Simulation summary

[PBE+D3(BJ)+U] ZnMgO2 [#26], +2% uniaxial strain along [100]: computed direct band gap = 2.563 eV; vs experiment: ZnMgO2 (alloy, P63mc): band gap 4.5 eV (film)
[PBEsol] ScGaCu2O4 [#164], +1.8% shear strain between [11-20] and [0001]: computed direct band gap = 1.531 eV
[LAK] SnHfO4 [#88]: computed direct band gap = 4.131 eV
[HSE06@PBE] delta-MgB2H8: computed direct band gap = 6.627 eV
[HSE06] 2H-SiGe, +3.6% biaxial strain in the (0001) plane: computed direct band gap = 0.437 eV
[GW (G0W0 from PBE)] indium monotelluride [#194] (remark: doubtful: the step to a band edge, which was taken from another method's bands, may not hold here): computed direct band gap = 0.845 eV; vs experiment: InTe (P63/mmc): band gap 1.8 eV (film, 2 layers, scanning tunnelling spectroscopy)
[PBEsol] Ti2SrPbO6 [#38]: computed direct band gap = 2.507 eV
[PBEsol] zinc blende aluminum phosphide [#216], -4.5% uniaxial strain along [110]: computed direct band gap = 2.846 eV; vs experiment: unstrained AlP (zincblende, F-43m): smallest direct gap 3.62 eV (300 K, excitonic gap, photoluminescence)
[LDA] lanthanum lutetium oxide [#156], -2.4% biaxial strain in the (0001) plane: computed direct band gap = 4.233 eV; vs experiment: unstrained LaLuO3 (perovskite, Pnma): optical gap 5.6 eV
[PBEsol] cristobalite-type boron phosphate [#82], +0.5% uniaxial strain along [100]: computed direct band gap = 7.675 eV
[PBE] InScSi2O7 [#5], +3% uniaxial strain along [010], other dimensions held: computed direct band gap = 3.217 eV
[LDA] Ge3Hf3N8 [#174]: computed direct band gap = 1.521 eV
[HSE06@PBE] anatase hafnium oxide, +1% biaxial strain in the (001) plane, other dimensions held: computed direct band gap = 6.476 eV; vs experiment: unstrained HfO2 (monoclinic, P21/c): smallest direct gap 5.61 eV (powder, 300 K, diffuse reflectance)
[HSEsol] rutile (titanium dioxide), at 5 GPa: computed direct band gap = 3.244 eV; vs experiment: TiO2 (rutile, P42/mnm) at ambient pressure: smallest direct gap 3.2 eV
[GW (G0W0 from PBE)] PbFCl-type CaFCl: computed direct band gap = 8.729 eV
[PBE+D3(BJ)] Ga2TeSe [#186], +3% biaxial strain in the (0001) plane: computed direct band gap = 0.347 eV; vs experiment: GaTe0.5Se0.5 (alloy, monoclinic, C2/m): band gap 1.8 eV (nanostructure, photoluminescence)